| Formula | Space group | System | Functional | Remark | Result | measured |
|---|---|---|---|---|---|---|
| Al2InScN4 | R3m, #160 | (0001) biaxial strain, ε = +1% | hybrid DFT (HSE06) | - | calculated band gap 2.76 eV | - |
| Nb4Mo3Ir | Pmmm | - | optB86b-vdW | - | density of states within about 0.2 eV of the Fermi level 0.612 states/eV per atom | - |
| GaCuMg2Sr | I4mm, #107 | - | DFT-PBEsol | - | resistivity times mean free path, ρλ (along c) 11.62 10⁻¹⁶ Ω m² | - |
| low cristobalite (silicon dioxide) | - | +2% axial strain in the [001] direction | BKS (force field) | - | energy relative to the unstrained cell 0.718 meV/atom; uniaxial stress, positive in tension 0.812 GPa | - |
| Ga2LuYTe6 | Cm, #8 | - | rVV10 | - | calculated band gap 0.26 eV | - |
| magnesium fluorosilicate | Fm-3m, #225 | - | hybrid DFT (HSE06) | - | calculated smallest direct gap 9.997 eV | - |
| Co2FeIr6Zr3 | C2/m, #12 | - | optB88-vdW | not the ground state | net magnetic moment 0.16 μB per atom | - |
| indium niobate | I-4m2, #119 | - | optB86b-vdW | - | formation energy -2.28 eV per atom | - |
| B2 IrTi | - | - | DFT (r2SCAN) | - | formation energy -0.84 eV per atom | - |
| La4Te3SeCl4 | Fmm2, #42 | - | rVV10 | - | volume 36.1 Å³ per atom | - |
| LiNaS | P4/nmm, #129 | - | B3PW91 | - | calculated band gap 4.62 eV | - |
| Sc2NO | C2/m, #12 | - | DFT (r2SCAN) | - | volume 11.2 Å³ per atom | - |
| vanadium monoselenide | P-6m2, #187 | - | DFT-PBEsol | - | density of states within about 0.2 eV of the Fermi level 0.858 states/eV per atom; mean Fermi velocity 3.105 10⁵ m/s; Drude plasma energy (mean over directions) 4.120 eV; Drude plasma energy (in the basal plane) 3.755 eV; Drude plasma energy (along c) 4.768 eV; resistivity times mean free path, ρλ (mean over directions) 10.43 10⁻¹⁶ Ω m² | - |
| KYS2 | P-3m1 | on the lattice of KBiS2 | DFT (r2SCAN) | - | calculated band gap 2.97 eV | KYS2 (R-3m): band gap = 4.01 eV (doped, band edge in photoluminescence excitation) |
| fluorine | Cmce, #64 | at 2 GPa | HSE06+D3 | - | calculated smallest direct gap 6.382 eV | - |
| BeNaAs | P63/mmc, #194 | - | HSE12s | - | calculated band gap 1.97 eV | - |
| SnGe7Si4 | P1 | +0.8% biaxial strain in the (001) plane | hybrid DFT (HSE06) | - | calculated smallest direct gap 0.773 eV | - |
| Au2InSb | Pm, #6 | -1.5% axial strain in the [010] direction | HSEsol+SOC | doubtful: it relaxed to a cell whose proportions differ from the given one's by over 8% | calculated band gap 0.00 eV | - |
| VPt2 | Cmcm | - | SevenNet-0 (machine-learned potential) | - | volume 14.8 Å³ per atom | VPt2 (Immm): volume = 14.39 Å³/atom (diffraction) |
| Cu3SbTe4 | P-43m, #215 | - | DFT-PBEsol | - | bulk modulus 58 GPa | - |
| Sn2CaSrTe3S | Pm, #6 | - | DFT-PBEsol | - | mean electron effective mass 0.22 electron masses | - |
| 1T-tantalum(IV) sulfide | P-3m1, #164 | - | HSE06+D3(BJ) | - | lowest optical phonon at the zone centre (negative if imaginary) 241.3 cm⁻¹ | - |
| Li4Au4Y3Ca | Cm, #8 | - | r2SCAN+SOC | - | volume 20.6 Å³ per atom | - |
| Hf4SiC2S | P-6m2, #187 | - | DFT-PBEsol | - | elastic constant C33 333.0 GPa; elastic constant C44 153.1 GPa; Poisson's ratio (Hill average) 0.219; longitudinal speed of sound in a polycrystal 5.554 km/s; transverse speed of sound in a polycrystal 3.330 km/s; elastic Debye temperature 446.5 K | - |